Computed values

CeNiAsN (space group P4/nmm)
functional: r2SCAN
phonon-limited resistivity at 300 K along the most conductive direction (r2SCAN): 38.81 μΩ-cm

Pt₅SnP (space group P4/mmm)
functional: r2SCAN
calculated energy band gap: 0.00 eV

LiMnSb (space group R3̄m)
functional: r2SCAN
total magnetic moment per atom: 0.00 μB/atom

InPb₂Sn₂ (space group I4/mmm)
functional: LDA
total magnetic moment per atom: 0.00 μB/atom

BiCdO₂I (space group Cmc2₁)
functional: r2SCAN+rVV10
static dielectric constant ε_0: 12.0

NaYTiO₄ (space group P4̄2₁m)
functional: r2SCAN
mass density: 4.25 g cm⁻³
formation energy with respect to competing phases: 16 meV per atom
cohesive energy (E_coh): 6.30 eV per atom

Cs₂SnP₂ (space group Ibam)
functional: r2SCAN
V/N: 37.8 Å^3/atom

Li₃TlCl₂ (space group P3̄m1)
functional: r2SCAN+rVV10
smallest principal plasma frequency ħω_p: 0.56 eV
solar absorptivity of a planar surface: 45 %
plasmonic figure of merit −ε′/ε″ at 633 nm: 0.50
633 nm reflectivity: 46 %
ΔR between polarizations at 633 nm: 45 points

Ca₄Si₃O₉(OH)₂ (space group Ama2)
functional: r2SCAN
V/N: 12.1 Å^3/atom
experimental value: volume 12.09 Å³/atom (296 K, diffraction)

MgGa₂GeO₆ (space group R3)
functional: r2SCAN
electron density-of-states effective mass: 0.30 m_0
smallest principal value of the conduction-band effective mass tensor: 0.31 m_0
m*_e along the heaviest axis: 0.31 m_0
interband spacing to the next-higher band at the electron band edge: 3.86 eV
hole DOS mass: 8.00 m_0
effective hole mass m_h* along the direction of smallest mass: 2.56 m_0

CsBaScBr₆ (space group P2₁)
functional: HSE06
calculated lowest direct bandgap: 4.66 eV

Sr₇Ti₉P₄O₁₆ (space group I4mm)
functional: r2SCAN
maximum atomic magnetic moment μ_max: 0.30 μB
magnetization: 0.00 T
Fermi-level spin polarization magnitude: 0.0 %
energy advantage of parallel spin alignment over the best alternative arrangement: -14 meV per magnetic atom

Na₂Pt (space group I4/mcm)
functional: PBEsol, harmonic
minimum PBEsol ω_opt at Γ (< 0 if imaginary): 9 cm⁻¹
highest zone-centre vibrational frequency in PBEsol neglecting LO–TO splitting: 206 cm⁻¹
lowest phonon frequency at cell-doubling q-points (PBEsol, negative if imaginary): -23 cm⁻¹
most negative imaginary-mode wavenumber calculated with the PBEsol functional (0 if none): -23 cm⁻¹
maximum phonon frequency (PBEsol): 218 cm⁻¹

Ta₃GaB₄ (space group P6̄m2)
functional: PBEsol
ρ_ph(300 K) along the most conductive axis: 8.46 μΩ-cm
resistivity anisotropy ρ_max/ρ_min: 3.56
Ziman resistivity ρ_e-ph at T = 77 K: 1.37 μΩ-cm
phonon-limited TCR at 300 K: 0.43 % per K
electron momentum relaxation time at 300 K (Drude model): 12.6 fs
plasma frequency (PBEsol): 5.92 eV

LuCuSeS (space group P3m1)
functional: r2SCAN
V/N: 20.6 Å^3/atom

orthorhombic Bi₂S₃
functional: HSE06
calculated energy band gap: 1.98 eV
experimental value: band gap 1.3 eV (298 K)